{"compound": "cubic CuF", "space_group": "Fm-3m", "system": "spin polarisation off", "method": "PBE0", "V/N [Å³ per atom]": 11.8}
{"compound": "tetragonal BeCdGe2As4", "space_group": "I-4", "method": "r2SCAN+rVV10", "V/N [Å³ per atom]": 22.2}
{"compound": "CuTaO3", "space_group": "C2/m", "method": "r2SCAN", "V/N [Å³ per atom]": 13.7}
{"compound": "orthorhombic SrNd2BeO5", "space_group": "Pna2_1", "method": "r2SCAN", "V/N [Å³ per atom]": 12.7}
{"compound": "monoclinic La2W3O12", "space_group": "C2/c", "method": "HSE06", "V/N [Å³ per atom]": 15.3}
{"compound": "cubic Sr2MnZrO6", "space_group": "Fm-3m", "method": "HSE06", "V/N [Å³ per atom]": 12.3}
{"compound": "tetragonal Sr4Ge3O10", "space_group": "I4/mmm", "method": "r2SCAN", "V/N [Å³ per atom]": 11.8}
{"compound": "hexagonal Cu5Si", "space_group": "P-62m", "method": "r2SCAN", "V/N [Å³ per atom]": 11.5}
{"compound": "tetragonal UAu4", "space_group": "I4/m", "method": "r2SCAN", "V/N [Å³ per atom]": 20.2}
{"compound": "Y11Mg9Cu4", "space_group": "Cmmm", "method": "r2SCAN", "V/N [Å³ per atom]": 25.2}
{"compound": "cubic La2O3", "expt.": "volume 18.62 Å³/atom (diffraction)", "method": "r2SCAN+rVV10", "V/N [Å³ per atom]": 18.2}
{"compound": "cubic Al27P26N", "space_group": "F-43m", "method": "B3LYP", "V/N [Å³ per atom]": 20.5}